* V6RuCo (space group Pm-3): optB86b-vdW volume per atom 13 Å³ per atom
* TaNb5 (space group Cmmm): mBEEF volume per atom 18 Å³ per atom
* rhombohedral ZrTi2B6 (space group R-3m): hybrid DFT (HSE06) computed bandgap energy 0.0 eV
* cubic La2InGa (space group Fm-3m): DFT (PBEsol) formation energy per atom -0.5 eV per atom
* β-Si3N4, under 6 GPa pressure: PET-MAD-S 1.6 (machine-learned potential) volume per atom 10 Å³ per atom; vs experiment: Si3N4 (P63/m) at ambient pressure: volume 10.40 Å³/atom (295 K, diffraction)
* tetragonal Mg2CdZnTe4 (space group P-42m): MGGAC (remark: doubtful) electron effective mass m* 0.22 mₑ
* rhombohedral MgSc2HfO6 (space group R-3): MACE-MPA-0 (machine-learned potential) (remark: without LO-TO splitting) highest optical phonon frequency at Γ 629 1/cm
* Li3ReO4 (space group I-42m): hybrid DFT (HSE06) computed bandgap energy 2.1 eV
* monoclinic IrRhPt10 (space group C2/m): DFT (PBEsol) formation energy per atom 0.0 eV per atom
* D022 NbPd3 (space group I4/mmm), -1% biaxial strain in the (110) plane: DFT (PBEsol) lowest q = 0 optical phonon frequency ν_opt (minus sign if imaginary) 154.4 1/cm
* rhombohedral Mg3AlGaO6 (space group R3m): MACE-MPA-0 (machine-learned potential) bulk modulus B 148 GPa
* rhombohedral In2Al3N3P2 (space group R3m): r2SCAN+SOC DOS within ~0.2 eV of EF 0.062 states/eV per atom
* monoclinic SrH2PbO2BrCl (space group Cm): rMS-RPBEl (remark: doubtful) electron effective mass m* 0.97 mₑ
* K2CdSnS4 (space group C2): r2SCAN+D3(BJ)-ATM volume per atom 28 Å³ per atom
* triclinic Ge2SSe3 (space group P-1), fixed Hf2SSe3 cell: TM DOS within ~0.4 eV of EF 0.416 states/eV per atom
* Cs3H2F (space group P-3m1): WC electron effective mass m* 0.53 mₑ
* Al4SnSiS2 (space group I-4): DFT-LDA Debye temperature derived from elastic moduli 388.2 K
* monoclinic Mg6Ti2NbPb3 (space group C2/m): DFT (r2SCAN) (remark: without LO-TO splitting) highest optical phonon frequency at Γ 294 1/cm
* tetragonal LaY2InN (space group P4/mmm): DFT (PBEsol) volume per atom 23 Å³ per atom
* Ag3Sc2Au2Zn (space group P-4m2): r2SCAN+SOC DOS within ~0.2 eV of EF 0.434 states/eV per atom
* Ba2Ag2SeTeF2 (space group P4mm), -1.5% biaxial strain in the (100) plane: DD-RSH-CAM computed minimum direct band gap 2.825 eV
* rhombohedral Ga2Al3P2Sb3 (space group R3m): PET-OMAD-S (machine-learned potential) Hill-averaged shear modulus GH 30.23 GPa, VRH-averaged elastic modulus E 77.65 GPa, elastic tensor component C11 105.1 GPa, elastic tensor component C12 40.37 GPa, elastic tensor component C13 32.59 GPa, elastic tensor component C33 119.3 GPa
* rhombohedral In3GaAl3Sb7 (space group R3m): DFT-LDA (remark: doubtful: it includes the strain energy of another functional's geometry) formation energy per atom -0.1 eV per atom
* rhombohedral MgPb4Se2Te3 (space group R3m): PET-OMat-S (machine-learned potential) volume per atom 42 Å³ per atom
* tetragonal Ba2TlSbO6 (space group I4/m), under 8 GPa pressure: HSE12s+SOC (remark: without LO-TO splitting) highest optical phonon frequency at Γ 819 1/cm
* CaMg2Te3 (space group Immm): vdW-DF hole eff. mass (directional harmonic avg.) 0.332 mₑ
* Mg2Ga2S2Se3 (space group P-3m1): r2SCAN+D3(BJ) formation energy per atom -1.2 eV per atom
* monoclinic Sc2InBN4 (space group Pm): hybrid DFT (HSE06) lowest q = 0 optical phonon frequency ν_opt (minus sign if imaginary) -562.6 1/cm
* rhombohedral Si5GeSn4 (space group R3m), under 4 GPa pressure: rev-vdW-DF2 DOS within ~0.2 eV of EF 0.028 states/eV per atom
* tetragonal PbSi7C8 (space group P-4m2): DFT (r2SCAN) ρ_calc 4.651 g/cm³, avg. NN distance rNN 1.916 Å, unit cell dimension a 3.149 Å, unit-cell parameter c 18.00 Å, average nearest-neighbor distance at the 4-coordinate Pb site 2.204 Å
* trigonal Mo2SnS2Se4 (space group P3m1): r2SCAN+rVV10 formation energy per atom -0.6 eV per atom
* monoclinic MgCd2Cl6 (space group C2/m): PET-OMat-S+D3(BJ) (machine-learned potential) Hill-averaged shear modulus GH 11.11 GPa, VRH-averaged elastic modulus E 28.48 GPa, VRH Poisson's ratio 0.282